DFT results

Zr<sub>3</sub>PtC (Cmcm, #63) was studied in DFT (r2SCAN), where its formation energy per atom equals -0.95 eV atom⁻¹.

Within RPBE, Dy<sub>3</sub>Ni<sub>4</sub>Si<sub>4</sub>(107) surface (Immm, #71) (remark: on (107), next to Dy, Ni and Si) is found to have a ΔE‡(N<sub>2</sub>* dissociation, RPBE) of 0.97 eV, a DFT-RPBE N<sub>2</sub> dissociation barrier starting from the gas-phase molecule of 0.42 eV, a dissociative chemisorption energy of N<sub>2</sub> with fragments on neighbouring sites at the RPBE level of -0.40 eV and a DFT-RPBE transition state energy for dissociative chemisorption of N<sub>2</sub> of 0.425 eV.

Within r²SCAN+rVV10, Rb<sub>2</sub>Se<sub>2</sub>S (Cmc2<sub>1</sub>, #36) is found to have a V/N of 32.5 Å³/atom.

Co<sub>5</sub>Ga (C2/m, #12) was studied in DFT (r2SCAN), where its V/N equals 11.3 Å³/atom.

Within DFT (r2SCAN), the dilute limit of Bi doping in ordered Hf<sub>1.5</sub>Zr<sub>0.5</sub>N (C2/m, #12) is found to have a solution energy of Bi of 2.29 eV, a solution enthalpy ΔH<sub>sol</sub> of Bi at the solid solubility limit of 3.24 eV and a V(cell with one Bi solute) − V(pristine cell) of 6.7 Å^3.

tetragonal tungsten disilicide(101) surface (I4/mmm, #139) was studied in DFT-PBEsol, where its WF equals 5.08 eV. As measured, WSi2 (I4/mmm) has a work function of 4.62 eV.

Sc<sub>3</sub>RuC<sub>4</sub> (Immm, #71) was studied in DFT-PBEsol, where its formation energy per atom equals -0.54 eV atom⁻¹.

Within DFT (r2SCAN), hafnium monosilicide (Cmcm, #63) is found to have a V/N of 16.9 Å³/atom. Measurements on HfSi (Pnma) find a volume of 16.97 Å³/atom (diffraction).

Sr<sub>4</sub>Bi<sub>2</sub>O (I4mm, #107) was studied in hybrid DFT (HSE06), where its computed direct band gap equals 1.60 eV and its bandgap calculated with spin–orbit coupling (SOC) equals 0.89 eV.

Ru<sub>4</sub>ZnP<sub>2</sub> (P4/mmm, #123) was studied in DFT (r2SCAN), where its formation energy per atom equals -0.24 eV atom⁻¹.

Within DFT (r2SCAN), CaMg<sub>9</sub>Au<sub>2</sub> (I4<sub>1</sub>/amd, #141) is found to have a lowest antisite pair formation energy of 0.53 eV.

Within hybrid DFT (HSE06), Ba<sub>6</sub>ZrO<sub>8</sub> (Fm-3m, #225) is found to have a computed direct band gap of 4.00 eV and a bandgap calculated with spin–orbit coupling (SOC) of 3.92 eV.

CeCuSn (P6<sub>3</sub>/mmc, #194) was studied in DFT (r2SCAN) (remark: the magnetic order is undecided), where its largest atomic magnetic moment equals 1.02 μB, its μ<sub>0M</sub> equals 0.17 T and its unsigned degree of spin polarisation at E<sub>F</sub> equals 43 %. In experiments on it, the saturation moment per atom is 0.3333 μB (in a saturating field, 5 K, VSM magnetisation at 80 kOe).

PrMg<sub>3</sub>Ni (Cmmm, #65) was studied in DFT (r2SCAN) (remark: 4f moments left out), where its net spin moment equals 0.00 Bohr magnetons per atom.

Within DFT (r2SCAN), BaOsGa<sub>3</sub> (Pm-3m, #221) is found to have a compression modulus of 91 GPa.

Sm<sub>2</sub>As<sub>4</sub>O<sub>9</sub> (P-1, #2) was studied in DFT (r2SCAN), where its formation energy per atom equals -2.21 eV atom⁻¹.